Compound, Space group, Case, Functional, Theoretical E_gap [eV], lab value
CdSnP2 chalcopyrite, -, shear strain of +5.4% between the [110] and [001] directions, rSCAN, 0.61, "unstrained CdSnP2 (I-42d): band gap 1.23 eV (77 K, direct, A transition, photoluminescence)"
LaInS2, "R-3m, rhombohedral", external pressure of 1.5 GPa, AM05, 1.38, -
C6H2B2Cl2Te4, "P-1, triclinic", external pressure of 2 GPa, GW (G₀W₀@PBEsol), 2.77, -
Sb2STe2, "P2/m, monoclinic", -, HSE06+D3, 0.49, -
C10H6Cl2N2S2, "P-1, triclinic", external pressure of 1 GPa, DD-RSH-CAM, 4.56, -
Cu2CoI4, "Fmm2, orthorhombic", "(001) in-plane biaxial strain of +2.25%, no out-of-plane cell relaxation", GGA-PBEsol, 0.34, -
SrB2O3F2, "P31m, trigonal", -, SCAN, 8.24, -
Nb6Sn2As, "P-62m, hexagonal", fixed Hf6Sn2As cell, HSE, 0.00, -
B2 RuAl, Pm-3m, +4.5% shear strain between [001] and [110], HSE, 0.00, "unstrained RuAl (Pm-3m): band gap 0 eV (metallic, no gap)"
BeHg3SeTe3, "Amm2, orthorhombic", -, HSE, 0.54, -
SnY4S7, P-3m1, at 1 GPa, HSE, 2.03, -
C3H5As3O8, "Cmc21, orthorhombic", -, evGW0@PBEsol, 4.49, -